| Crystal | Symmetry | Functional | Result | experiment |
|---|---|---|---|---|
| kesterite-type Cu2ZnGeTe4 | - | r²SCAN+rVV10 | heat of formation -0.21 eV atom⁻¹ | - |
| RbLi2Br3 | Immm | r²SCAN+rVV10 | ρ_calc 3.49 g cm⁻³; formation energy with respect to competing phases 6 meV/atom; cohesive energy (E_coh) 3.24 eV atom⁻¹ | - |
| Ba2In2O5 | Ima2 | HSE06 hybrid DFT | calculated minimum direct band gap 2.19 eV | optical gap 2.94 eV (at an unstated temperature, by diffuse reflectance spectroscopy, on a polycrystal) |
| LuSbO3 | P4/nmm | r²SCAN+rVV10 | average volume per atom 14.1 Å³ per atom | - |
| AgZnInSe3 | Cm | r²SCAN+rVV10 | heat of formation -0.59 eV atom⁻¹ | - |
| RbNi2Se3 | R-3m | HSE06 hybrid DFT | calculated minimum direct band gap 1.09 eV | - |
| Li2CdSb | Fm-3m | r2SCAN meta-GGA | heat of formation -0.44 eV atom⁻¹ | - |
| Ca2HfS4 | Pbam | r²SCAN+rVV10 | heat of formation -2.18 eV atom⁻¹ | - |
| Ba2PdZrO6 | Fm-3m | r²SCAN, of the electrons alone, at long wavelengths | index of refraction (n) 2.536; optical anisotropy Δn 0.000 | - |
| PtZnGe | F-43m | r2SCAN meta-GGA | heat of formation -0.40 eV atom⁻¹ | - |
| LiBeAs | P4/nmm | r2SCAN meta-GGA | ε(0) 15.1 | - |
| PtGeSe | Pca21 | r²SCAN+rVV10 | average volume per atom 18.4 Å³ per atom | volume 18.24 Å³/atom (diffraction) |